Simulation summary

rhombohedral ordered CdSe$_{0.5}$Te$_{0.5}$ [R3m]; DFT (PBE) (remark: doubtful: the gap is so narrow that the bands may be crossed or inverted); theoretical minimum direct band gap 0.131 eV
rhombohedral ordered PbS$_{0.5}$Se$_{0.5}$ [R$\bar{3}$m]; revPBE; theoretical E$_{g}$ 0.3 eV [expt.: PbS0.5Se0.5 (alloy, Fm-3m): band gap = 0.33 eV (300 K)]
HfZrO4 [P-4m2], +3.6% uniaxial strain along [001]; DFT (PBEsol) (remark: without LO-TO splitting); highest-frequency Γ mode without LO–TO splitting 660 cm⁻¹
rhombohedral ordered In$_{0.2}$Sc$_{0.8}$N [R3m]; DFT (PBE); harmonic average of the effective mass of holes over crystal directions 0.640 mₑ
trigonal BaCl$_{2}$ (barium chloride) [P$\bar{3}$m1]; PBE+D3(BJ); bulk modulus B 15 GPa [expt.: BaCl2 (Pnma): bulk modulus = 47.2 GPa]
tetragonal ordered Sr$_{0.5}$Ba$_{0.5}$TiO$_{3}$ [P4/mmm], +1% biaxial strain in the (001) plane; DFT (PBEsol) (remark: doubtful); harmonic average of the effective mass of holes over crystal directions 1.173 mₑ
ZrVSe$_{3}$Te, two-dimensional crystal; HSE06 hybrid DFT (remark: doubtful: this k-mesh is coarse for a metal); electron work function 5.6 eV
orthorhombic CoPtPdZn [Pmm2], +2% biaxial strain in the (100) plane, other dimensions held; DFT (PBEsol); magnetic moment 0.6 μB/atom
orthorhombic KInCr$_{2}$F$_{10}$ [Pmma]; r2SCAN meta-GGA; highest spin magnetic moment among all atomic sites 2.830 μB
wurtzite beryllium sulfide [P6$_{3}$mc]; MACE-MPA-0+D3(BJ) (machine-learned potential); V/N 14 Å^3/atom
W2Se3Te [P3m1]; DFT-LDA; m$_{e}$* 0.47 mₑ
tetragonal BaSnO$_{2}$S [P4/mmm]; DFT (PBE); ΔE$_{f}$ -1.6 eV/atom
monoclinic Ce$_{3}$ZrO$_{8}$ [C2/c], +1.2% biaxial strain in the (010) plane; PET-OMat-S (machine-learned potential); V/N 14 Å^3/atom
hexagonal TaMoS$_{2}$Se$_{2}$ [P$\bar{6}$m2], -1.5% uniaxial strain along [1-100]; PBE+D3(BJ); lattice parameter a 3.256 Å; lattice parameter c 12.33 Å; density 7.251 g/cm³; average nearest-neighbor distance 2.485 Å; minimum first-shell coordination distance d$_{min}$ of Mo 2.517 Å; longest Mo–neighbour distance in the first coordination sphere 2.529 Å
D019 Ti$_{3}$Ga [P6$_{3}$/mmc]; DFT (PBEsol); lattice parameter a 5.628 Å; lattice parameter c 4.596 Å; density 5.619 g/cm³; average nearest-neighbor distance 2.768 Å; shortest interatomic distance involving Ga 2.796 Å [expt.: a = 5.742, c = 4.635 Å (diffraction)]
orthorhombic ordered Hf$_{0.5}$Ti$_{0.5}$O$_{2}$ [P2$_{1}$2$_{1}$2], +1.5% shear strain between [100] and [010]; DFT (PBEsol) (remark: without LO-TO splitting); highest-frequency Γ mode without LO–TO splitting 792 cm⁻¹
Sn2GeSiS8 [Cmm2]; DFT-LDA; theoretical E$_{g}$ 0.0 eV
monoclinic GaAlO3 [C2/m]; DFT (PBEsol); m$_{e}$* 0.31 mₑ
orthorhombic ordered Sn$_{0.25}$Ge$_{0.5}$Si$_{0.25}$O$_{2}$ [Cmm2]; PET-MAD-S 1.6 (machine-learned potential); lowest Γ-point phonon frequency excluding acoustic modes (imaginary reported as negative) 162.4 cm⁻¹
orthorhombic AuInClBr [Amm2]; rev-vdW-DF2; V/N 25 Å^3/atom
RuCo2Ni2Si10 [I4mm], at 12 GPa; r2SCAN meta-GGA; V/N 12 Å^3/atom
LaPdSn [F-43m]; r2SCAN+rVV10; V/N 27 Å^3/atom
cubic CuPtMn$_{2}$ [F$\bar{4}$3m]; AM05 (remark: not the ground state); magnetic moment 1.8 μB/atom
orthorhombic CaSnTi$_{2}$O$_{6}$ [Pmm2]; optB88-vdW; harmonic average of the effective mass of holes over crystal directions 1.223 mₑ